Computed values

* α-niobium subcarbide (Pnma), biaxial ε_∥ = +1.5%, (001) plane: LDA average DOS within approximately ±0.4 eV of the Fermi level 0.487 states/eV per atom
* Cd2SeTe (P3m1), biaxial ε_∥ = +1.6%, (0001) plane: PBE (0001) out-of-plane strain -1.240 %
* Fe4Pt5Ni7 (P-4m2), +4.5% shear strain between [100] and [001]: PBEsol average DOS within approximately ±0.4 eV of the Fermi level 0.903 states/eV per atom, spin polarization P close to the Fermi level -50.46 %, maximum local spin moment 3.022 μ_B, strain energy E_s 10.27 meV per atom, shearing stress (τ) 5.960 GPa
* c-boron nitride: PBEsol harmonic mean of the directional hole effective masses 0.518 mₑ
* O'3-sodium nickelate: LDA average DOS within approximately ±0.2 eV of the Fermi level 0.312 states/eV per atom, average v_F 1.384 10⁵ m/s, spin polarization P close to the Fermi level 73.01 %, maximum local spin moment 0.694 μ_B; vs measured: ordered moment = 1 μB (monoclinic Jahn-Teller distorted layered structure, powder, for Ni, neutron diffraction)
* hexagonal InGaO3 (P6_3/mmc): r2SCAN incompressibility 198 GPa
* BaCrO2 (P4/mmm): PBE theoretical density 5.835 g/cm^3, mean nearest-neighbour (NN) spacing 2.202 Å, a-axis length 4.002 Å, unit-cell parameter c 3.933 Å, avg. NN distance at the Ba site (8 neighbors) 2.805 Å
* YCdInO4 (R3m), on the lattice of ScCdInO4: HSE06 calculated minimum vertical band gap 2.928 eV
* WMoSe2Te2 (P-6m2): r2SCAN+rVV10 (remark: doubtful: it includes the strain energy of another functional's geometry) enthalpy of formation -0.38 eV/atom
* Hf2ZrTiO8 (Cmm2), [100] axis strained by -3%, remaining dimensions unchanged: MS2 harmonic mean of the directional hole effective masses 1.983 mₑ
* ScGe2SbTe5 (P3m1): rVV10 Voigt–Reuss–Hill shear modulus 21.84 GPa, Hill-averaged Young's modulus 55.72 GPa, C11 77.14 GPa, C12 22.54 GPa, C13 26.95 GPa
* PdHg2Zn (Pmm2), biaxial ε_∥ = +1.5%, (001) plane: optB88-vdW average DOS within approximately ±0.2 eV of the Fermi level 0.366 states/eV per atom, average in-plane normal stress (+ tensile, − compressive) 0.508 GPa
* elemental gallium-II (I-43d): PET-OMat-S (machine-learned potential) volume per atom 19.0 Å³/atom; vs measured: Ga (Cmcm): volume = 18.63 Å³/atom (220 K, diffraction)
* TaNbC (P3m1): PET-OMat-S (machine-learned potential) C44 78.74 GPa, isotropic Poisson ratio (VRH) 0.300, speed of sound (longitudinal, polycrystalline) 5.632 km/s, polycrystalline shear wave velocity 3.011 km/s, Θ_D (elastic) 414.1 K
* Rb2AuCuO4 (Amm2): PBEsol enthalpy of formation -0.92 eV/atom
* IrCuAl5 (Cm): r2SCAN volume per atom 15.0 Å³/atom
* rhombohedral indium(II) selenide: LDA (remark: without LO-TO splitting) highest optical phonon frequency at Γ 230 cm-1; vs measured: highest zone-centre phonon = 227 cm⁻¹ (gamma (layered), Raman)
* HfZrN2 (P4/mmm): PBE lowest zone-center optical phonon frequency (negative if imaginary) 171.4 cm-1
* ZrSeTe (P3m1): PBE+D3(BJ) incompressibility 32 GPa
* Hf3Nb2C5 (R-3m), +1.6% biaxial strain in the (0001) plane: LDA (0001) out-of-plane strain -0.964 %
* TaNbN2 (P3m1), -2% uniaxial deformation along [11-20]: PBEsol mean strain normal to the load axis 0.508 %
* lithium indate (P4_12_12): SevenNet-0+D3(BJ) (machine-learned potential) C44 24.24 GPa, isotropic Poisson ratio (VRH) 0.354, speed of sound (longitudinal, polycrystalline) 4.518 km/s, polycrystalline shear wave velocity 2.147 km/s, Θ_D (elastic) 301.6 K
* TaHfN (P4/nmm): PET-OMAD-S (machine-learned potential) incompressibility 180 GPa
* ZrSnO4 (C2), +1.5% biaxial strain in the (001) plane: PBE calculated E_g 2.68 eV
* zirconium orthogermanate (P4/mmm): MACE-MPA-0 (machine-learned potential) volume per atom 10.6 Å³/atom; vs measured: ZrGeO4 (I41/a): volume = 10.41 Å³/atom (diffraction)
* rock-salt ScS (Fm-3m): r2SCAN volume per atom 17.7 Å³/atom; vs measured: volume = 17.23 Å³/atom (diffraction)
* MgZn3O4 (Amm2): PBEsol harmonic mean of the directional hole effective masses 0.625 mₑ
* Ca3CdF8 (Cmmm): PBE theoretical density 3.828 g/cm^3, mean nearest-neighbour (NN) spacing 2.382 Å, a-axis length 7.792 Å, b 11.01 Å, unit-cell parameter c 3.889 Å, avg. NN distance at the Cd site (8 neighbors) 2.381 Å
* GdCo2Si2 (I4/mmm), -2.4% uniaxial deformation along [001]: MACE-MPA-0 (machine-learned potential) volume per atom 14.8 Å³/atom
* La2NiSiO6 (P4/mmm): MACE-MPA-0 (machine-learned potential) (remark: not the ground state) volume per atom 11.4 Å³/atom
* vaterite calcium carbonate (Ama2 model), under an applied pressure of 10 GPa: PET-OMat-S (machine-learned potential) volume per atom 10.9 Å³/atom; vs measured: CaCO3 (Ama2) at ambient pressure: volume = 12.51 Å³/atom (293 K, diffraction)
* SnCd2Se2Te (P3m1), on the lattice of SnGe2Se2Te: LDA average DOS within approximately ±0.2 eV of the Fermi level 0.156 states/eV per atom